Cu(SCN)2 (P-1): theory against experiment

Band gap: calculated: rVV10+SOC 0.39 eV; PBEsol+DMFT 0.00 eV; r2SCAN+D4 0.00 eV; PBE+D3(BJ) 0.00 eV; vdW-DF-cx 0.00 eV; LDA+U 0.61 eV; rVV10 0.41 eV; PBE 0.00 eV; r2SCAN+rVV10 0.88 eV; LDA 0.00 eV; GW (G0W0@r2SCAN) 2.07 eV; Hartree-Fock 11.46 eV; rev-vdW-DF2 0.00 eV; HSE06 2.23 eV | lab: 1.3 eV (triclinic chain structure, powder, diffuse reflectance)
Volume: calculated: rVV10 17.21 Å³/atom; vdW-DF-cx 16.67 Å³/atom; rev-vdW-DF2 17.01 Å³/atom; LDA 15.6 Å³/atom; r2SCAN+rVV10 16.7 Å³/atom; PBE+D3(BJ) 16.74 Å³/atom | lab: 17.25 Å³/atom (300 K, diffraction)
Density: calculated: PBE+D3(BJ) 2.545 g/cm³; rev-vdW-DF2 2.51 g/cm³; r2SCAN+rVV10 2.55 g/cm³; rVV10 2.477 g/cm³ | lab: 2.356 g/cm³